| Crystal | Space group | Case | Method | Remark | Result | experiment |
|---|---|---|---|---|---|---|
| anatase-type zirconia | - | - | PBE0 | - | theoretical direct band gap 6.607 eV | ZrO2 (monoclinic, P21/c): smallest direct gap = 5.3 eV (electron energy loss spectroscopy) |
| InGaP2 | Pmn21 | -2.25% biaxial strain in the (001) plane | GGA-PBE | without LO-TO splitting | highest Γ-point phonon frequency 363 cm⁻¹ | unstrained InGaP2 (alloy, F-43m): highest zone-centre phonon = 372 cm⁻¹ (infrared transmission) |
| MgGa2GeN4 | Pmm2 | +2% biaxial strain in the (001) plane | GGA-PBEsol | without LO-TO splitting | highest Γ-point phonon frequency 743 cm⁻¹ | - |
| Mn2CoPd | P4/mmm | - | GGA-PBE | - | N(E) within ~0.2 eV of EF 0.461 states/eV per atom; average Fermi velocity 3.694 10⁵ m/s; largest single-site spin moment (m_max) 3.531 μB | - |
| Fe2Mn | I4/mmm | -4.5% uniaxial strain along [110], other dimensions held | GGA-PBEsol | doubtful | mean nearest-neighbor separation 2.374 Å; minimum first-shell coordination distance d_min of Fe 2.374 Å; largest Fe–ligand distance in the first coordination shell 2.492 Å | - |
| TiNbO4 | Cmmm | - | r²SCAN | - | N(E) within ~0.2 eV of EF 0.541 states/eV per atom | - |
| NdFeAgSi3 | P-6m2 | - | GGA-PBE | doubtful: the average over energy may be far from the value at the Fermi level itself, and can even change the other way | N(E) within ~0.2 eV of EF 1.268 states/eV per atom | - |
| Eu2BN2I | P21/m | - | PBE+U | - | E_f -1.48 eV per atom | - |
| platinum disulfide (PtS2) | - | free-standing 2D crystal | HSE06@PBE | - | ionization energy 6.97 eV | - |
| CdCu3S4 | P4mm | on the lattice of CdSn3S4 | LDA | - | N(E) within ~0.2 eV of EF 0.563 states/eV per atom | - |
| Pt4SiGe3 | Pm | +1% biaxial strain in the (010) plane | MACE-MPA-0 (machine-learned potential) | - | mean atomic volume 16.4 Å^3/atom | - |
| Sn2S3Se | Imm2 | - | GLLB-SC | doubtful | hole eff. mass (directional harmonic avg.) 0.638 m₀ | - |
| W3MoO12 | P4mm | +2% biaxial strain in the (001) plane | GGA-PBEsol | - | a 5.427 Å; c 7.760 Å; mass density 6.099 g/cm³; mean nearest-neighbor separation 1.849 Å; minimum first-shell coordination distance d_min of W 1.765 Å; largest W–ligand distance in the first coordination shell 1.932 Å | - |
| PdPtGeSi | Pm | - | PET-OMat-S (machine-learned potential) | - | mean atomic volume 16.0 Å^3/atom | - |
| Tl3SbBr6 | Fm-3m | at 6 GPa | GGA-PBE | - | mean atomic volume 33.1 Å^3/atom | - |
| alpha-cesium lead iodide | Pm-3m | - | HSE06 | - | theoretical direct band gap 1.873 eV | - |